Q: What does r2SCAN give for Ba$_4$Sn (I4/m)?
A: The average volume per atom is 54.8 Å3/atom.

Q: What does SOGGA give for Sr2CuMnO3Se (P4/nmm)?
A: The average volume per atom is 14.8 Å3/atom.

Q: What does PBEsol give for delta-K$_3$AlF$_6$ (+2% equibiaxial strain in (001))?
A: The average volume per atom is 16.2 Å3/atom.

Task: estimate the PBEsol result for YCu$_2$Sb (P6$_3$/mmc).
Answer: average volume per atom 18.2 Å3/atom

Task: estimate the rev-vdW-DF2 result for TaOBr$_2$I (C2/m).
Answer: average volume per atom 27.6 Å3/atom

Q: What does SevenNet-l3i5 (machine-learned potential) give for BaLaPd2P2 (P-3m1) (-3.6% biaxial strain in the (0001) plane)?
A: The average volume per atom is 22.4 Å3/atom.

Q: What does HSE03 give for Y$_4$SnAsS$_2$ (P2/m)?
A: The average volume per atom is 24.2 Å3/atom.

When C3H20Cl2N2O5Pt (P-1) at ambient pressure is measured, the volume is 9.32 Å³/atom (150 K, diffraction).
Q: What does LDA give for C$_3$H$_{20}$Cl$_2$N$_2$O$_5$Pt (P$\bar{1}$) (P = 0.5 GPa)?
A: The average volume per atom is 7.7 Å3/atom.